When a Ga atom occupying an Al lattice site in Ti4Al2CN [P-3m1] (doped with 12.5% gallium) is calculated with DFT (PBEsol), the density of states within about 0.4 eV of the Fermi energy is 0.422 states/eV per atom. We ran vdW-DF-cx on a (1 1 0)-oriented surface of Li4BaP2 [I4_1/amd] (8.2 Å thick layer) and found that its calculated Eg is 0.23 eV. We ran DFT-LDA on FeNi [Pm-3m] (remark: doubtful: it includes the strain energy of another functional's geometry) and found that its ΔE_mix vs. Im-3m Fe and Im-3m Ni is 80.22 meV/atom. We ran DFT (r2SCAN) on the (11-20) surface of CaCuP [P63/mmc] (6.1 Å film) and found that its ionization potential (IP) is 4.25 eV. When ordered InSb0.5As0.5 [P-4m2] is calculated with DFT (PBE), the average volume per atom is 33.0 Å³/atom. When ReCoP [Pnma] is calculated with WC, the calculated Eg is 0.00 eV. We ran PET-OMat-S (machine-learned potential) on a (11-20)-oriented surface of NbSiC2 [R3m] (8.0 Å thick layer) and found that its surface formation energy is 1.73 J/m^2. When the (110) surface of V2MnFe [P4/mmm] (8.0 Å film) is calculated with DFT-LDA (remark: doubtful), the density of states within about 0.2 eV of the Fermi energy is 0.863 states/eV per atom. We ran PBE+D3(BJ) on SnMoS4 [P-6m2] and found that its lattice constant a is 3.366 Å and its c lattice constant is 11.87 Å. We ran DFT-LDA on HgSiN2 [P3m1] (remark: doubtful) and found that its density of states within about 0.2 eV of the Fermi energy is 0.082 states/eV per atom. When a (1 0 0)-oriented surface of BaLaGaO4 [I4mm] (6.0 Å thick layer) is calculated with PBE0@PBE, the ionization potential (IP) is 5.39 eV. We ran DFT (PBEsol) on Y2Sc3N5 [Immm] and found that its lattice constant a is 3.274 Å, its b is 4.650 Å and its c lattice constant is 16.40 Å. We ran DFT (PBEsol) on ordered Sn0.25Si0.75O2 [Immm] and found that its average volume per atom is 9.0 Å³/atom. We ran r2SCAN+rVV10 on a (1 0 0)-oriented surface of Sr2MgB2O6 [C2/m] (12.0 Å thick layer) and found that its conduction band minimum below the vacuum level is 0.78 eV. When the (100) surface of CoCuAl2 [Pmn21] (6.2 Å film) is calculated with DFT (PBE), the density of states within about 0.2 eV of the Fermi energy is 0.694 states/eV per atom. We ran DFT (PBE) on a 2D sheet of Bi2Te2Se and found that its conduction band minimum below the vacuum level is 4.59 eV. We ran revPBE+D3(BJ) on a (001)-oriented slab of cadmium monoxide (t ≈ 12 Å, outermost Cd atoms replaced with Zn) (remark: doubtful) and found that its density of states within about 0.2 eV of the Fermi energy is 0.043 states/eV per atom. We ran PET-OMat-S (machine-learned potential) on CaMgWMoO8 [I-4] (remark: doubtful: the cell and its end members may not have kept one structure) and found that its alloy formation enthalpy from the C2 parent compounds Ca2WMoO8 and Mg2WMoO8 is 55.38 meV/atom. We ran r2SCAN+D3(BJ) on a P atom occupying a Se lattice site (site 2 of 3) in Sb4SSe3I4 [Pm] (site fraction 1/6) (remark: doubtful: it includes the strain energy of another functional's geometry) and found that its substitutional energy is 1.86 eV. We ran PBE+D3(BJ) on a (0001)-oriented surface of β-trisilicon tetranitride [P6_3/m] (7.3 Å thick layer) and found that its ionization potential (IP) is 5.77 eV. We ran PBE+D3(BJ) on a (0 0 1)-oriented surface of NaCl-type aluminium arsenide (15.9 Å thick layer) and found that its density of states within about 0.2 eV of the Fermi energy is 0.465 states/eV per atom. When Zr3SiO8 [P-43m] is calculated with r2SCAN+rVV10, the calculated widest band gap in the vicinity of the Fermi level is 4.357 eV and the calculated HOMO-LUMO energy gap ΔEHL is 4.357 eV. When HfTi2N3 [C2/c] is calculated with PET-OMat-S (machine-learned potential) (remark: without LO-TO splitting), the ω_max(Γ) is 635 cm⁻¹. When BiCuSeO [P4/nmm] is calculated with DFT (PBEsol), the lattice constant a is 3.899 Å and the c lattice constant is 8.888 Å. In the lab, BiCuSeO (P4/nmm) shows a = 3.926, c = 8.918 Å (ZrCuSiAs-type tetragonal, ceramic, 300 K, XRD Rietveld refinement).